Computed values

compound & symmetry & case & method & remark & result & experiment \\
\hline
Hg3ZnSTe3 & R3m & - & Stillinger-Weber (force field) & without LO-TO splitting & highest zone-center phonon frequency 382 cm⁻¹ & - \\
V$_{2}$MoSi$_{2}$ & P4/mbm & - & optB86b-vdW & - & formation energy -0.41 eV per atom & - \\
ZnCdCu$_{4}$O$_{6}$ & Pmm2 & - & DFT (r2SCAN) & without LO-TO splitting & highest zone-center phonon frequency 557 cm⁻¹ & - \\
tetragonal HfO$_{2}$ & - & - & MS-B86bl & - & calculated smallest direct gap 5.066 eV & HfO2 (monoclinic, P21/c): smallest direct gap = 5.61 eV (powder, 300 K, diffuse reflectance) \\
BaAl$_{2}$PtSi & I4mm & same cell size and shape as BaMg$_{2}$PtSi & DFT (r2SCAN) & - & resistivity times mean free path, ρλ (along c) 23.56 10⁻¹⁶ Ω m² & - \\
AgCuAl$_{2}$O$_{4}$ & P$\bar{6}$m2 & (0001)-plane biaxial strain: +1%, cell clamped out of plane & hybrid DFT (HSE06) & - & calculated smallest direct gap 3.592 eV & - \\
Cs2RhClBr5 & I4mm & - & PET-OMat-S (machine-learned potential) & - & bulk modulus 9 GPa & - \\
Fe$_{4}$HfSi$_{3}$ & P4/mmm & - & optB88-vdW & - & volume 11.7 Å³ per atom & - \\
HfTaPt$_{10}$ & C2/m & ε$_{biax}$ = -3% in the (001) plane & DFT (r2SCAN) & - & lattice constant a 7.659 Å; lattice constant b 7.800 Å; lattice constant c 6.455 Å; density 20.83 g/cm³; mean distance to the nearest neighbour 2.721 Å; shortest distance from Pt to its first shell of neighbours 2.716 Å & - \\
Ga3AlSb2As2 & Fmm2 & - & DFT-PBEsol & - & bulk modulus 59 GPa & - \\
ordered In$_{0.6}$Ga$_{0.4}$Sb & I$\bar{4}$m2 & - & hybrid DFT (HSE06) & - & calculated smallest direct gap 0.324 eV & - \\
AlSb & F$\bar{4}$3m & ε$_{biax}$ = -2.4% in the (001) plane & HLE17 & - & calculated smallest direct gap 1.710 eV & unstrained AlSb (zincblende, F-43m): smallest direct gap = 2.3 eV (0 K, at zone centre) \\
CaPbSe$_{2}$ & R$\bar{3}$m & - & optB88-vdW & - & hole mass (harmonic mean over directions) 0.282 m_e & - \\
paramontroseite VO2 & Pnma & -2.4% biaxial strain in the (010) plane & HSE12s & - & net magnetic moment 0.33 μB per atom & - \\
AgScSO$_{5}$ & C2/c & - & DFT-PBEsol & without LO-TO splitting & highest zone-center phonon frequency 1104 cm⁻¹ & - \\
Cd$_{4}$Zn$_{2}$Se$_{5}$Te & P3m1 & - & DFT-PBEsol & - & bulk modulus 52 GPa & - \\